Calculated properties

Q: What does r²SCAN+D3(BJ) give for InGaS$_{3}$ (Cmc2$_{1}$)?
A: The lattice parameter a is 3.762 Å, the lattice constant b is 19.23 Å, the c lattice constant is 6.154 Å, the mass density is 4.188 g/cc, the mean nearest-neighbour distance is 2.327 Å and the minimum distance from S to its nearest neighbors is 2.230 Å.
Experimentally, it has a = 3.811, b = 19.06, c = 6.194 Å (on the paper's own axes).

Task: estimate the DFT-r2SCAN result for Mn$_{2}$CoSn (F-43m) (+1.2% uniaxial deformation along [111]).
Answer: lattice parameter a 6.215 Å, mass density 7.957 g/cc, mean nearest-neighbour distance 2.678 Å, minimum distance from Sn to its nearest neighbors 2.684 Å, maximum first-shell bond length around tin 2.712 Å and mean transverse strain ε$_{trans}$ -0.341 %
In experiments on unstrained Mn2CoSn (F-43m), a = 6.059 Å (polycrystal, powder XRD).

Q: What does DFT-PBEsol give for In$_{7}$Pb$_{2}$ (P-31m)?
A: The lattice parameter a is 5.875 Å, the c lattice constant is 8.037 Å, the mass density is 8.419 g/cc and the mean nearest-neighbour distance is 3.286 Å.

Q: What does DFT-r2SCAN give for BaMoSbO$_{6}$ (P312)?
A: The lattice parameter a is 5.373 Å, the c lattice constant is 5.632 Å, the mass density is 5.319 g/cc and the mean nearest-neighbour distance is 2.052 Å.

Q: What does DFT-r2SCAN give for InAl3P3As (Amm2) (at 2 GPa)?
A: The lattice parameter a is 3.941 Å, the lattice constant b is 7.915 Å, the c lattice constant is 11.16 Å, the mass density is 3.470 g/cc, the mean nearest-neighbour distance is 2.394 Å and the minimum distance from As to its nearest neighbors is 2.395 Å.

Q: What does DFT-r2SCAN give for Ca$_{2}$Ag$_{2}$SeTeF$_{2}$ (P4mm)?
A: The lattice parameter a is 4.071 Å, the c lattice constant is 9.451 Å, the mass density is 5.731 g/cc and the mean nearest-neighbour distance is 2.596 Å.

Q: What does DFT-HSE06 give for NaY$_{2}$AgSe$_{4}$ (P2/m) (-3% uniaxial deformation along [010])?
A: The lattice parameter a is 7.246 Å, the lattice constant b is 4.004 Å, the c lattice constant is 7.187 Å, the mass density is 5.269 g/cc, the mean nearest-neighbour distance is 2.870 Å and the minimum distance from Se to its nearest neighbors is 2.836 Å.

Task: estimate the r²SCAN+D3(BJ) result for HfSe$_{2}$I$_{2}$ (C2/m).
Answer: lattice parameter a 7.263 Å, lattice constant b 12.69 Å, c lattice constant 7.498 Å, mass density 6.063 g/cc, mean nearest-neighbour distance 2.647 Å and conventional-cell β 110.7 degrees